LaBiMn4O12 (P-31m) by r2SCAN+U => average volume per atom 11 Å3/atom
Ba2 Cu1 O8 P2 (C2/m) by r2SCAN+U => net magnetization 0.0 μB per atom
Ba1 Pd4 Tl2 (I4/mcm) by r2SCAN, with independent particles => Im(ñ) of the film at 193 nm 1.46, thin-film refractive index (n) at λ = 193 nm 1.30
Bi2 Fe1 Ga1 O6 (R3), double counting: following, bands: pbesol, kelvin: 600, wavelength: 633 by PBEsol+DMFT at 600 K with no U on the anions, paramagnetic, at long wavelengths => static electronic refractive index (DFT+DMFT) 2.501
Au1 Si1 Th1 (P-6m2) by r²SCAN => superconducting gap variation over the Fermi surface (r2SCAN) 38 %, clean-limit coherence length (r2SCAN) 35 nm, clean-limit London penetration depth (r2SCAN) 83 nm, λ × mean-squared phonon energy 144.8 meV², logarithmic average phonon frequency ω<sub>log</sub> in r2SCAN 6.8 meV
Mg2 Te3 Zn1 (Imm2) by r2SCAN+rVV10 => bulk modulus K 42 GPa
2H-MoSe<sub>2</sub> by HSE => computed lowest direct bandgap 1.82 eV; vs experimental value: smallest direct gap 1.47 eV (single crystal, optical absorption)
Al2 Bi6 Ca5 (Pbam), (100)-oriented surface by r²SCAN => surface energy per unit area 0.5 J/m^2
γ-WO<sub>3</sub> by evGW0 => computed band-gap energy 3.3 eV; vs experimental value: band gap 2.6 eV (bulk)
Ag2 Hg1 Sn1 Te4 (I-4), gap: own, wavelength: 365, period: 100, width: 30, height: 150 by Meep, on r2SCAN => extinction ratio of the wire grid at 365 nm 20.3 dB, wire-grid polarizer transmittance at 365 nm 69 %
O4 Sc2 Y1 (Cmcm) by r²SCAN => electrical resistivity of a square nanowire 8 nm wide at 300 K (r2SCAN, with any SOC correction) 36.1 μΩ-cm, r2SCAN Drude scattering time τ of electrons at 300 K, including any SOC correction 10.6 fs, electrical resistivity due to phonon scattering at 77 K in the Ziman approximation, using r2SCAN with any correction for spin-orbit interaction 4.41 μΩ-cm, r2SCAN plasma energy including any spin-orbit correction 2.85 eV, relative temperature coefficient of the electron-phonon resistivity, d(ln ρ)/dT, at 300 K 0.440 % per K, ρ<sub>max</sub>/ρ<sub>min</sub> over directions (r2SCAN, SOC-corrected where applicable) 7.23
Ge1 Pb4 S4 Te1 (R3m) by r2SCAN+rVV10 with the gap of HSE06, with independent particles => Im(ñ) of the film at 193 nm 1.77, thin-film refractive index (n) at λ = 193 nm 0.95
Ba1 Li1 P1 (P6<sub>3</sub>/mmc) by r²SCAN => net magnetization 0.0 μB per atom
Hg1 Mg3 Te4 (P-43m) by Boltzmann equation in r2SCAN+rVV10 => off-diagonal fraction κ<sub>OD</sub>/κ<sub>L</sub> at 300 K (BTE, r2SCAN) 3.84 %, ratio of largest to smallest principal lattice thermal conductivity at 300 K from the phonon Boltzmann equation at the r²SCAN level 1.00, lattice thermal conductivity along the least conductive direction at 300 K (BTE, r2SCAN) 2.26 W m-1 K-1, r2SCAN Boltzmann-equation mean phonon linewidth relative to frequency at 300 K 1.91 %, average lattice thermal conductivity at 300 K (r2SCAN+rVV10) 2.26 W m-1 K-1
Be2 Mg1 Se3 (Cc) by r²SCAN => bulk modulus K 67 GPa
RuSi4P4 (P1) by G0W0@r2SCAN (with r2SCAN's spin-orbit coupling added) => computed G₀W₀+SOC gap difference E<sub>g</sub>(direct) − E<sub>g</sub>(fundamental) 0.44 eV